Simulation summary

At the r²SCAN+rVV10 level, EuBi3O4Cl4 [Pmm2] shows a hole mass (along a) of 1.0 m_e, a hole mass (along b) of 1.2 m_e and a hole mass (along c) of 35 m_e.
According to r²SCAN, SrRhZnSn2 [P4/nmm] has a formation energy of -0.56 eV per atom.
At the r²SCAN level, Ce2IrIn8 [P4/mmm] shows a log moment slope with log volume of 0.59 and a hydrostatic bulk modulus of 68.6 GPa. As measured, it has a bulk modulus of 69.4 GPa (tetragonal Ho2CoGa8 type, powder, 295 K, high-pressure x-ray diffraction).
According to r²SCAN, PbFCl-type EuOCl [P4/nmm] has an electrons per atom (filled shells, Eu 5d) of 1.2, a band centre from the Fermi level (filled shells, Eu 5d) of -2.87 eV, an electrons per atom (filled shells, Eu 4f) of 6.2, a band centre from the Fermi level (filled shells, Eu 4f) of -1.18 eV, an electrons per atom (filled shells, O 2p) of 4.8 and a band centre from the Fermi level (filled shells, O 2p) of -2.13 eV.